Calculated properties

NaNGeO in R3m / LAK / heat of formation -0.3 eV/atom
rhombohedral AlBNAs in R3m, #160 / LAK / hole effective mass m$_{h}$* harmonically averaged over directions 0.303 m_0
MgO in Fm-3m, +1% biaxial strain in the (111) plane / DFT (PBE) / strain energy 2.196 meV per atom / half-trace of the in-plane stress tensor (compression negative) 3.580 GPa
trigonal AlBPSb in P3m1, #156 / DFT (PBEsol) / transverse sound velocity v$_{t}$ of the polycrystalline aggregate 3.781 km s⁻¹ / Θ$_{D}$ (elastic) 465.4 K
B2 CoAl, pressure: 15 GPa / r2SCAN meta-GGA / density of states within about 0.2 eV of the Fermi energy 0.311 states/eV per atom / mean carrier speed at the Fermi energy 3.596 10⁵ m/s / ħω_p (directional average) 3.931 eV / orientationally averaged ρλ figure of merit 19.22 10⁻¹⁶ Ω m²
Cs2PbCl6 in Fm-3m, -1.2% biaxial strain in the (001) plane / PBEsol+D3(BJ) / computed energy gap 1.2 eV
wurtzite CdTe in P6$_{3}$mc, #186 / MACE-MPA-0 (machine-learned potential) / cell volume per atom 37 Å3/atom; vs experiment: CdTe (F-43m): volume 34.01 Å³/atom (diffraction)
hexagonal LaCdGe in P6$_{3}$/mmc, #194, using the LaAuGe cell parameters / DFT (PBEsol) / out-of-plane (c-axis) ρλ product 11.50 10⁻¹⁶ Ω m²